[GGA-PBEsol] rhombohedral La1 O6 Y3 (R3, No. 146), +1.2% biaxial strain parallel to (0001): lattice parameter a = 5.928 Å, lattice parameter c = 14.82 Å, crystal density = 5.539 g/cc, average nearest-neighbor distance ⟨d_NN⟩ = 2.255 Å, min. Y–1NN distance = 2.234 Å, largest Y–ligand distance in the first coordination shell = 2.338 Å
[GGA-PBEsol] arsenic triselenide (As2Se3), isolated sheet, -1.6% uniaxial strain along the shortest lattice vector: lattice parameter a = 4.084 Å, b-axis length = 12.05 Å, average nearest-neighbor distance ⟨d_NN⟩ = 2.396 Å, height difference Δz between the highest and lowest atoms = 2.947 Å, min. As–1NN distance = 2.378 Å, largest As–ligand distance in the first coordination shell = 2.467 Å
[GGA-PBE] lead-tin yellow type I (Pb2SnO4) (P4_2/mbc, No. 135): lattice parameter a = 8.924 Å, lattice parameter c = 6.481 Å, crystal density = 7.685 g/cc, average nearest-neighbor distance ⟨d_NN⟩ = 2.142 Å, min. Sn–1NN distance = 2.082 Å, largest Sn–ligand distance in the first coordination shell = 2.137 Å; vs experiment: a = 8.74, c = 6.31 Å (PbPb2O4 type)
[GGA-PBEsol] tetragonal lithium orthoantimonate (Li3SbO4) (I4/mmm, No. 139), +2.4% biaxial strain parallel to (001): lattice parameter a = 4.237 Å, lattice parameter c = 8.405 Å, crystal density = 4.547 g/cc, average nearest-neighbor distance ⟨d_NN⟩ = 2.030 Å, min. Sb–1NN distance = 1.906 Å, largest Sb–ligand distance in the first coordination shell = 2.118 Å
[GGA-PBE] NbWO5 (I4mm), at 2 GPa: lattice parameter a = 5.263 Å, lattice parameter c = 9.285 Å, crystal density = 4.607 g/cc, average nearest-neighbor distance ⟨d_NN⟩ = 1.873 Å, min. Nb–1NN distance = 1.908 Å, largest Nb–ligand distance in the first coordination shell = 1.944 Å
[GGA-PBE] wurtzite indium antimonide: lattice parameter a = 4.681 Å, lattice parameter c = 7.699 Å, crystal density = 5.378 g/cc, average nearest-neighbor distance ⟨d_NN⟩ = 2.871 Å, min. In–1NN distance = 2.871 Å, largest In–ligand distance in the first coordination shell = 2.881 Å; vs experiment: InSb (P63mc): a = 4.571, c = 7.522 Å (nanostructure, X-ray diffraction); InSb (zincblende, F-43m): density = 5780 kg/m³ (298 K)
[GGA-PBE] monoclinic ordered Ge0.5Si0.5O2 (C2, No. 5), +1.5% [100] uniaxial strain: lattice parameter a = 9.178 Å, b-axis length = 5.025 Å, lattice parameter c = 9.065 Å, crystal density = 2.841 g/cc, average nearest-neighbor distance ⟨d_NN⟩ = 1.678 Å, min. Si–1NN distance = 1.645 Å
[r²SCAN] trigonal Ge11 Si1 (P3m1, No. 156): lattice parameter a = 3.998 Å, lattice parameter c = 19.58 Å, crystal density = 5.067 g/cc, average nearest-neighbor distance ⟨d_NN⟩ = 2.441 Å
[r²SCAN] orthorhombic Nb1 Si4 Ta1 Ti2 (Pmmm, No. 47), P = 2.5 GPa: lattice parameter a = 3.552 Å, b-axis length = 4.493 Å, lattice parameter c = 7.484 Å, crystal density = 6.701 g/cc, average nearest-neighbor distance ⟨d_NN⟩ = 2.562 Å, mean bond length between the Ta site and its 12 nearest neighbours = 2.811 Å
[GGA-PBEsol] orthorhombic Ge2 N4 Si1 (Imma, No. 74): lattice parameter a = 5.687 Å, b-axis length = 5.715 Å, lattice parameter c = 8.070 Å, crystal density = 5.808 g/cc, average nearest-neighbor distance ⟨d_NN⟩ = 1.895 Å
[r²SCAN] monoclinic dicopper tin trisulfide, -2.4% biaxial strain parallel to (001): lattice parameter a = 6.482 Å, b-axis length = 11.22 Å, lattice parameter c = 6.755 Å, crystal density = 4.884 g/cc, average nearest-neighbor distance ⟨d_NN⟩ = 2.292 Å, min. Cu–1NN distance = 2.263 Å; vs experiment: Cu2SnS3 (Cc): a = 6.653, b = 11.537, c = 6.665 Å (single crystal, single-crystal X-ray diffraction, on the paper's own axes); unstrained Cu2SnS3 (monoclinic, Cc): density = 4.708 g/cm³ (single crystal, X-ray density)
[GGA-PBEsol] InGaZnO4 (R3m), -2.4% biaxial strain in the (0001) plane: lattice parameter a = 3.238 Å, lattice parameter c = 26.39 Å, crystal density = 6.526 g/cc, average nearest-neighbor distance ⟨d_NN⟩ = 1.971 Å, min. Zn–1NN distance = 1.962 Å, largest Zn–ligand distance in the first coordination shell = 1.975 Å; vs experiment: InGaZnO4 (amorphous): density = 5.9 g/cm³ (film, X-ray reflectivity)